Calculated properties

PET-OMAD-S (machine-learned potential) gives the Ti-W-Rh-Cu compound TiWRhCu in P4mm, tetragonal a mean atomic volume of 14.1 Å^3/atom.
PBE gives HfTiN2 in P4/mmm (1 + 1 superlattice) a mean atomic volume of 10.8 Å^3/atom.
PET-MAD-S 1.6 (machine-learned potential) predicts that TiInN2 in P4/nmm (2 + 2 superlattice) has a mean atomic volume of 11.2 Å^3/atom.
LDA gives ScCuS$_2$ (scandium copper sulfide) in P3m1, trigonal (+1.6% uniaxial strain along [0001]) a mean atomic volume of 17.1 Å^3/atom. As measured, unstrained ScCuS2 (P3m1) has a volume of 18.40 Å³/atom (diffraction).
vdW-DF-cx gives ZrPtSi (zirconium platinum silicide) in F-43m, cubic a mean atomic volume of 18.9 Å^3/atom. Experiment gives ZrPtSi (Pnma) a volume of 16.17 Å³/atom (295 K, diffraction).
PBEsol predicts that CuTaW2 in P4mm has a mean atomic volume of 15.1 Å^3/atom.
revPBE gives B2NAs in P-4m2 (-3% uniaxial strain along [110]) a mean atomic volume of 9.6 Å^3/atom.
CHGNet 0.3.0 (machine-learned potential) gives fluorite-type AuGa$_2$ (-2.4% uniaxial strain along [001]) a mean atomic volume of 19.9 Å^3/atom. As measured, unstrained AuGa2 (Fm-3m) has a volume of 18.57 Å³/atom (diffraction).
PBEsol predicts that face-centered tetragonal indium (at 1 GPa) has a mean atomic volume of 25.1 Å^3/atom. As measured, In (I4/mmm) at ambient pressure has a volume of 26.14 Å³/atom (diffraction).
PBEsol predicts that calcium tungstate in I4$_1$/a, tetragonal has a mean atomic volume of 12.8 Å^3/atom. In experiments on it, the volume is 13.03 Å³/atom (diffraction).
TPSS gives GaAlPSb in Pmm2, orthorhombic (-1.2% uniaxial strain along [010]) a mean atomic volume of 24.7 Å^3/atom.
PBEsol predicts that Ni3Pd in P63/mmc has a mean atomic volume of 11.5 Å^3/atom.
PET-OMAD-S (machine-learned potential) gives CdZnTe$_2$ (cadmium zinc telluride) in R3m, rhombohedral a mean atomic volume of 31.1 Å^3/atom.
PBEsol predicts that wurtzite boron phosphide (+2.4% biaxial strain in the (11-20) plane) has a mean atomic volume of 12.1 Å^3/atom. Measurements on unstrained BP (F-43m) find a volume of 11.77 Å³/atom (diffraction).
PBE gives SrAlSi (strontium aluminum silicide) in P-6m2, hexagonal a mean atomic volume of 24.9 Å^3/atom.
revPBE+D3(BJ) gives zinc-blende cadmium sulfide (+2% biaxial strain in the (111) plane) a mean atomic volume of 25.2 Å^3/atom. In the lab, unstrained CdS (F-43m) shows a volume of 24.81 Å³/atom (diffraction).
PBEsol gives Ba2LaTaO6 in R-3 a mean atomic volume of 15.9 Å^3/atom.
PBE predicts that L12 Zr$_3$Al (at 6 GPa) has a mean atomic volume of 19.9 Å^3/atom. Experiment gives Zr3Al (Pm-3m) at ambient pressure a volume of 21.18 Å³/atom (diffraction).
PBEsol predicts that B1 calcium sulfide (at 4 GPa) has a mean atomic volume of 21.1 Å^3/atom. Measurements on CaS (Fm-3m) at ambient pressure find a volume of 23.03 Å³/atom (diffraction).
PET-OMAD-S (machine-learned potential) predicts that WSiN2 in P3m1 has a mean atomic volume of 10.4 Å^3/atom.
r2SCAN predicts that rock-salt lead selenide has a mean atomic volume of 29.4 Å^3/atom. As measured, it has a volume of 28.71 Å³/atom (diffraction).
SevenNet-l3i5 (machine-learned potential) gives the Au-Cd compound AuCd in P6$_3$/mmc, hexagonal a mean atomic volume of 23.2 Å^3/atom. Experimentally, AuCd (Pm-3m) has a volume of 18.30 Å³/atom (diffraction).
PBEsol predicts that MgCdTe2 in P-4m2 has a mean atomic volume of 33.8 Å^3/atom.
PBEsol gives zinc-blende aluminum antimonide (at 2 GPa) a mean atomic volume of 28.2 Å^3/atom. Experiment gives AlSb (F-43m) at ambient pressure a volume of 28.86 Å³/atom (diffraction).